Simulation summary

Cd2AsCl (R3m), +1.6% (0001) biaxial strain by WC → V/N 28.2 Å³/atom
NbTaY2O8 (P2) by HSE06 hybrid DFT → calculated minimum direct band gap 5.351 eV
BiPb (P-6m2) by TPSS → mean density of states in a window of roughly ±0.2 eV centred on EF 0.565 states/eV per atom, Fermi-surface average of vF 11.25 10⁵ m/s
ordered Sn0.25Si0.25Ge0.5 (P3m1), uniaxial strain ∥ [11-20]: +3% by WC → mean density of states in a window of roughly ±0.2 eV centred on EF 0.074 states/eV per atom
Sr3P4 (Fdd2), uniaxial strain ∥ [001]: +4.5% by GGA-PBEsol → strain energy Es 10.26 meV atom⁻¹, uniaxial stress σ (positive in tension) 2.833 GPa
SnZrS4, ultrathin sheet, in-plane strain: +1%, biaxial by DFT-LDA → ionisation energy 6.71 eV
NiFeMn2 (P4/mmm) by GGA-PBE → unit cell dimension a 2.875 Å, lattice parameter c 11.44 Å, ρ 7.884 g/cm³, mean nearest-neighbour (NN) spacing 2.474 Å, shortest Ni nearest-neighbour distance 2.510 Å, longest Ni–neighbour distance in the first coordination sphere 2.514 Å
2H-copper aluminum oxide by DFT-LDA → V/N 9.6 Å³/atom; vs expt.: volume 9.99 Å³/atom (diffraction)